Crystal  Space group  Case  Functional  Calculated Eg [eV]  measured
monoclinic Ca3I3P  #6  lattice fixed to that of Cd3PI3  hybrid DFT (HSE06)  1.84  -
CdMg2S2Se  R3m  -  rev-vdW-DF2  1.28  -
cubic AuPd4Sc  #216  -  DFT (r2SCAN)  0.00  -
trigonal ordered In0.5Ga0.5As  #156  -  hybrid DFT (HSE06)  0.41  In0.5Ga0.5As (alloy): band gap 0.8 eV (polycrystal, 100 K, direct, n = 5e16 to 2.5e18 cm-3, photoconductivity)
rhombohedral ordered Mg0.5Hg0.5S  #166  P = 6 GPa  QSGW  2.84  -
tetragonal AgLaTe2  #113  -  DFT (r2SCAN)  1.36  -
monoclinic CdGaInSe2Te2  #5  +2.4% [001] uniaxial strain, lateral dimensions fixed  DSH  2.02  -
GaAl2P2As  P3m1  at 2 GPa  mTASK  2.50  -
cubic HfIrNbTi  #216  -  hybrid DFT (HSE06)  0.00  -
rhombohedral Cl6InTl2Y  #146  -  DFT (PBEsol)  3.29  -
rhombohedral AsHSi  #160  -  r2SCANh  2.86  -
tetragonal HfVW  #129  -  AM05  0.00  -
tetragonal In3NaP2Te2  #115  lattice fixed to that of AgIn3P2Te2  HISS+SOC  1.77  -
orthorhombic CaH4Pt  #71  -  hybrid DFT (HSE06)  1.86  -
rhombohedral ordered Sc0.5In0.5N  #166  P = 8 GPa  hybrid DFT (HSE06)  3.15  -
tetragonal CdNbNi6  #123  -  HISS  0.00  -
ilmenite zinc tin trioxide  -  -  hybrid DFT (HSE06)  3.42  optical gap 3.7 eV (at an unstated temperature, by optical absorption)
rhombohedral Cd2InN  #166  lattice fixed to that of Mg2InN  hybrid DFT (HSE06)  0.00  -
Na3Li3TePo2  Imm2  +0.75% uniaxial strain along [001]  DFT (PBEsol)  1.73  -
rutile hafnium dioxide  -  ε_biax = -2% in the (001) plane  hybrid DFT (HSE06)  5.76  unstrained HfO2 (phase not stated): band gap 6.0 eV
hexagonal gallium monotelluride  -  [1-100] axis strained uniaxially by +2.4%  rVV10  0.00  GaTe (P63/mmc): smallest direct gap 1.45 eV (film, optical transmission)
monoclinic Cd5S4Se2Zn  #8  -  GW (G0W0 from r2SCAN)  2.02  -
monoclinic Ba2GeSe4  #11  -  r2SCANh  2.46  -
tetragonal Cu2Rh  #139  -  hybrid DFT (HSE06)  0.00  -